Computed values

We ran DFT-HSE06 on Ga2ZnTa (P4/mmm, tetragonal) (on the lattice of TaZnAl2) and found that its calculated energy band gap is 0.00 eV. We ran DFT-r2SCAN on La3Ru2Ge3 (C2/m) (-2% biaxial strain in the (010) plane) and found that its electronic density of states near the Fermi level (within about 0.2 eV) is 0.490 states/eV per atom, its E(ε) − E(0) is 8.265 meV atom⁻¹ and its average in-plane stress (σ_xx + σ_yy)/2 (tensile > 0) is -2.896 GPa. When ordered TaSnS3.5Se0.5 (P3m1, trigonal) is calculated with r²SCAN+rVV10, the cell length a is 3.533 Å, the lattice constant c is 23.99 Å, the mass density is 5.782 g cm⁻³, the average nearest-neighbour interatomic distance is 2.526 Å, the distance from tantalum to the closest atom in its first coordination shell is 2.489 Å and the longest center-to-vertex distance in the Ta coordination polyhedron is 2.611 Å. When Ag4Pd4Mg (I4/mmm, tetragonal) is calculated with PET-OMat-S (machine-learned potential), the V/N is 16.5 A^3/atom. When magnesium orthogermanate (Mg2GeO4) (I4/mmm, tetragonal) (at 16 GPa) is calculated with HSE06+BSE, the n_BSE(589 nm) is 1.850. Experiment gives Mg2GeO4 (Fd-3m) at ambient pressure a refractive index of 1.769 (powder, at 589 nm, grain immersion in white light). We ran EAM (force field) on MoTa2Ti (Fm-3m, cubic) and found that its lowest optical phonon frequency at Γ (imaginary shown as negative) is 130.2 1/cm. We ran DFT-PBEsol on P2-sodium cobalt oxide (P6_3/mmc, hexagonal) and found that its conduction-band effective mass is 1.05 m_e. We ran RPA@r²SCAN on magnesium germanium nitride (MgGeN2) (Cm, monoclinic) and found that its formation energy per atom is -0.62 eV atom⁻¹. When Pb2Ti4O9F2 (C2/m) is calculated with DFT (LDA), the conduction-band effective mass is 1.64 m_e. We ran DFT-HSE06 on CuYGe (P-6m2, hexagonal) and found that its electronic density of states near the Fermi level (within about 0.2 eV) is 0.416 states/eV per atom and its average Fermi velocity is 6.372 10⁵ m/s. When MnLiCs2Cl6 (Fm-3m, cubic) is calculated with DFT (LDA), the net magnetic moment μ is 0.40 μ_B/atom. We ran DFT-HSE06 on Ni2LaO4 (I4_1/a, tetragonal) and found that its V/N is 11.6 A^3/atom.